Task: estimate the DFT-PBEsol result for WSSe (P-3m1).
Answer: computed lowest direct bandgap 1.703 eV
Measurements on WSSe (alloy, P63/mmc) find an optical gap of 1.77 eV (1 layer, micro-photoluminescence peak).

Task: estimate the DFT (LDA) result for Mg3SSeTe (P3m1) (+0.5% strain applied along the [11-20] axis).
Answer: computed lowest direct bandgap 1.205 eV

Task: estimate the revPBE+D3(BJ) result for In3GaSe2S2 (P3m1).
Answer: computed lowest direct bandgap 0.627 eV

Task: estimate the PBE0 result for Li2ZnTiH8 (P-1) (-3% uniaxial strain along [001]).
Answer: computed lowest direct bandgap 3.188 eV

Task: estimate the DFT-PBEsol result for LuScO2Br2 (P4mm).
Answer: computed lowest direct bandgap 3.750 eV

Task: estimate the DFT (LDA) result for Mg2Zn4SSe5 (P3m1) ((0001) plane strained biaxially by +1.6%, remaining dimensions unchanged).
Answer: computed lowest direct bandgap 1.555 eV

Task: estimate the GW (G0W0@PBE) result for GaY3N4 (P-43m).
Answer: computed lowest direct bandgap 1.114 eV

Task: estimate the HSE06@PBE result for SnZnO2 (P4mm) (pressure: 3 GPa).
Answer: computed lowest direct bandgap 1.567 eV

Task: estimate the DFT-PBEsol result for PbLaScO4 (I4mm) (-1.5% uniaxial strain along [001]).
Answer: computed lowest direct bandgap 2.147 eV

Task: estimate the PBE0 result for dicopper selenide (Cu2Se) (Pn-3m).
Answer: computed lowest direct bandgap 3.675 eV
In the lab, Cu2Se (α, Fm-3m) shows a band gap of 1.25 eV.

Task: estimate the HSE06@PBE result for c-boron monoarsenide (under biaxial strain of -0.8% in the (001) plane).
Answer: computed lowest direct bandgap 4.012 eV
Experiment gives unstrained BAs (F-43m) a smallest direct gap of 4.12 eV (298 K, ellipsometry).

Q: What does DFT (LDA) give for C (Fd-3m)?
A: The computed lowest direct bandgap is 5.571 eV.
Measurements on it find a smallest direct gap of 7.4 eV (diamond, single crystal, 300 K, type IIa, optical).

Q: What does DFT-PBEsol give for ordered CuBr0.5I0.5 (Pmc2_1)?
A: The computed lowest direct bandgap is 0.631 eV.

Q: What does DFT (r2SCAN) give for Sr2HfGeO6 (Fm-3m) (in the unit cell of Sr2HfSnO6)?
A: The computed lowest direct bandgap is 3.953 eV.

Q: What does HSE06@PBE give for a 2D form of indium(II) sulfide (InS) (in the unit cell of InSe)?
A: The computed lowest direct bandgap is 1.745 eV.

Q: What does HSE06@PBE give for ordered In0.75Al0.25N (Pm)?
A: The computed lowest direct bandgap is 1.350 eV.

Task: estimate the DFT-PBE result for YSc2In2N5 (R-3m).
Answer: computed lowest direct bandgap 1.827 eV

Task: estimate the DFT-PBEsol result for rock-salt barium monosulfide (Fm-3m) (-1% strain applied along the [110] axis).
Answer: computed lowest direct bandgap 2.061 eV
As measured, unstrained BaS (NaCl type, Fm-3m) has a smallest direct gap of 3.94 eV (single crystal, 2 K, direct gap at X point).

Q: What does HSEsol give for Tl2SnPbI6 (P4/m) (in the unit cell of Cs2SnPbI6)?
A: The computed lowest direct bandgap is 1.768 eV.

Q: What does DFT-PBEsol give for MgPbSe2 (R-3m)?
A: The computed lowest direct bandgap is 0.820 eV.

Task: estimate the TPSS result for GeSi2N4 (P21/m).
Answer: computed lowest direct bandgap 3.958 eV

Task: estimate the PBE0@PBE result for ordered Sn0.125Si0.875 (Pm).
Answer: computed lowest direct bandgap 1.356 eV

Q: What does GW (G0W0@PBE) give for Na4BaS2Br2 (P4/mmm)?
A: The computed lowest direct bandgap is 3.927 eV.

Task: estimate the GW (G0W0@PBE) result for LaAlO3 (I4/mcm).
Answer: computed lowest direct bandgap 4.935 eV
Experimentally, LaAlO3 (R-3c) has a band gap of 5.6 eV (single crystal, optical measurement).

Q: What does HSE06@PBE give for ordered Ge0.5Si0.5O2 (P321) (under biaxial strain of -1.6% in the (0001) plane)?
A: The computed lowest direct bandgap is 5.993 eV.

Q: What does DFT-PBE give for magnesium germanium nitride (MgGeN2) (P3m1) (under biaxial strain of +0.5% in the (0001) plane)?
A: The computed lowest direct bandgap is 0.221 eV.
As measured, MgGeN2 (Pna21) has a band gap of 4.28 eV (film, optical transmittance).

Q: What does DFT (LDA) give for tin(IV) oxide (SnO2) (P6_222)?
A: The computed lowest direct bandgap is 1.740 eV.
Experiment gives SnO2 (P42/mnm) a band gap of 3.5 eV (n-type electrode).

Q: What does HSE06@PBE give for WMoTe4 (P-3m1) (+2% uniaxial strain along [0001])?
A: The computed lowest direct bandgap is 1.479 eV.

Q: What does AM05 give for rutile GeO2 (P42/mnm) (-1% biaxial strain in the (001) plane)?
A: The computed lowest direct bandgap is 1.013 eV.
Measurements on unstrained GeO2 (rutile, P42/mnm) find a band gap of 4.68 eV.

Task: estimate the DFT-PBEsol result for SrCa3Zn2N4 (Amm2) (under biaxial strain of +0.75% in the (001) plane).
Answer: computed lowest direct bandgap 0.893 eV

Task: estimate the GW (G0W0@PBE) result for BaSrTiO4 (I4mm).
Answer: computed lowest direct bandgap 3.806 eV

Task: estimate the HSE06@PBE result for ordered Cd0.75Hg0.25Te (Pm) (-3% strain applied along the [010] axis).
Answer: computed lowest direct bandgap 0.806 eV
Experimentally, Cd0.75Hg0.25Te (alloy, F-43m) has an optical gap of 1.03 eV (film, electrodeposited, annealed at 300 C, optical absorption).